First-principles data

At the LDA level, AlIn2P2As [P3m1] ((0001) biaxial strain, ε = -4.5%) shows a computed band gap of 0.7 eV.
According to HSE12s, Ni2PtHf [P4/mmm] has a lowest zone-center optical phonon frequency (negative if imaginary) of 104.5 cm^-1.
At the GGA-PBEsol level, TlGeGaF6 [P3] shows a lowest zone-center optical phonon frequency (negative if imaginary) of 49.53 cm^-1, a relative permittivity εr (electronic contribution, averaged over directions) of 2.725, a long-wavelength refractive index n∞ averaged over polarisation directions of 1.651 and an extraordinary minus ordinary refractive index of -0.059.
At the DD-RSH-CAM level, monoclinic SrC2 shows a computed Eg (direct) of 5.186 eV.
At the GGA-PBEsol level, K3Co2BiO6 [C2/m] (remark: not the ground state) shows a heat of formation of -1.1 eV atom⁻¹.
When unstrained InN (P63mc) is measured, the volume is 15.39 Å³/atom (diffraction). At the GFN1-xTB (tight binding) level, InN [F-43m] (-0.8% biaxial strain in the (001) plane) shows a volume per atom of 17 Å3/atom.
At the r2SCAN+D3(BJ) level, As3PO4F4 [P1] shows a relative permittivity εr (electronic contribution, averaged over directions) of 2.830 and a long-wavelength refractive index n∞ averaged over polarisation directions of 1.682.
According to PET-OMAD-S (machine-learned potential), ordered NbW0.5Mo0.5 [Pmmm] (remark: without LO-TO splitting) has a maximum zone-center phonon frequency (no LO-TO splitting) of 264 cm^-1.